Simulation summary

Compound & Symmetry & Case & measured & Theory & Remark & Result \\
\hline
ordered Hg0.5Zn0.5SiAs2 & I-4, no. 82 & - & - & HSE06 hybrid DFT & - & calculated least direct gap 1.43 eV; calculated band gap with spin-orbit coupling 1.32 eV \\
NiSrF4 & Cmc2_1, no. 36 & - & - & HSE06 hybrid DFT & - & calculated least direct gap 6.42 eV; calculated band gap with spin-orbit coupling 6.36 eV \\
Ge3As2Se6 & R-3m & - & - & HSE06 hybrid DFT & - & calculated least direct gap 0.53 eV; calculated band gap with spin-orbit coupling 0.47 eV \\
cubic In2O3 & - & - & band gap = 2.95 eV (ceramic, diffuse reflectance), band gap = 2.8 eV (cubic), density = 7.18 g/cm³ (cubic, 298 K) & HSE06 hybrid DFT & - & calculated least direct gap 2.63 eV; calculated band gap with spin-orbit coupling 2.62 eV; density 7.07 g/cm³; energy above competing phases -533 meV/atom \\
AgHgS & C2/m & - & - & HSE06 hybrid DFT & - & calculated least direct gap 2.31 eV; calculated band gap with spin-orbit coupling 2.21 eV; density 7.25 g/cm³; energy above competing phases -1 meV/atom \\
Nb2TiZnO8 & P2, no. 3 & - & - & HSE06 hybrid DFT & - & calculated least direct gap 4.20 eV \\
CdAg2SiS4 & Pc, no. 7 & - & CdAg2SiS4 (Pmn21): band gap = 2.56 eV (powder, diffuse reflectance) & HSE06 hybrid DFT & - & calculated least direct gap 2.67 eV \\
Al4CdAs4S & Pmn2_1, no. 31 & - & - & HSE06 hybrid DFT & - & calculated least direct gap 2.28 eV; density 3.93 g/cm³; energy above competing phases -9 meV/atom \\
MgSi(BO3)2 & R-3 & - & - & HSE06 hybrid DFT & - & calculated least direct gap 8.05 eV \\
Ce4Si3S12 & R3c, no. 161 & - & band gap = 2.38 eV (trigonal) & HSE06 hybrid DFT & - & calculated least direct gap 3.00 eV \\
SnCdCuAgSe4 & I-4, no. 82 & - & - & HSE06 hybrid DFT & - & calculated least direct gap 0.80 eV; calculated band gap with spin-orbit coupling 0.74 eV; energy above competing phases -4 meV/atom \\
CuCdAlS3 & Cm & - & - & HSE06 hybrid DFT & - & calculated least direct gap 1.93 eV; calculated band gap with spin-orbit coupling 1.93 eV \\
TaBa2N3 & C2/c, no. 15 & - & - & r2SCAN meta-GGA & - & calculated least direct gap 2.40 eV \\
CuErBaS3 & Cmcm, no. 63 & - & - & HSE06 hybrid DFT & 4f levels left out & calculated least direct gap 2.32 eV \\
BeMgTe2 & I-42d, no. 122 & - & - & HSE06 hybrid DFT & - & calculated least direct gap 2.90 eV \\
ordered CdTe0.25Se0.75 & I-42m, no. 121 & - & - & HSE06 hybrid DFT & - & calculated least direct gap 1.43 eV; calculated band gap with spin-orbit coupling 1.25 eV \\
Tl3BSe3 & P2_1/m, no. 11 & nonmagnetic calculation & - & r²SCAN+rVV10 & - & calculated least direct gap 1.33 eV \\
Zn2Te3O8 & C2/c, no. 15 & - & band gap = 3.75 eV (single crystal, optical absorption) & HSE06 hybrid DFT & - & calculated least direct gap 4.75 eV; calculated band gap with spin-orbit coupling 4.72 eV \\
CrGeSbO6 & P4_2nm, no. 102 & - & - & HSE06 hybrid DFT & - & calculated least direct gap 3.99 eV; density 6.19 g/cm³; energy above competing phases -7 meV/atom \\
BaSr2P2O8 & R3m, no. 160 & - & - & HSE06 hybrid DFT & - & calculated least direct gap 7.43 eV; calculated band gap with spin-orbit coupling 7.26 eV; density 4.70 g/cm³; energy above competing phases 13 meV/atom \\
sillenite Bi12GeO20 & - & - & - & HSE06 hybrid DFT & - & calculated least direct gap 3.97 eV \\
CuPt-ordered Ga2AsP & R3m & - & GaP0.5As0.5 (alloy, F-43m): smallest direct gap = 2.04 eV (polycrystal, 1e+17 carriers per cm³, 300 K, electroreflectance), band gap = 2.05 eV & HSE06 hybrid DFT & - & calculated least direct gap 1.86 eV; calculated band gap with spin-orbit coupling 1.76 eV \\
BaCu2Se2 & Pnma & - & band gap = 1.63 eV (diffuse reflectance) & HSE06+D3 & - & calculated least direct gap 1.72 eV; calculated band gap with spin-orbit coupling 1.66 eV; density 6.81 g/cm³; energy above competing phases -51 meV/atom \\
CdCuAgSiTe4 & I-4, no. 82 & - & - & HSE06 hybrid DFT & - & calculated least direct gap 1.16 eV \\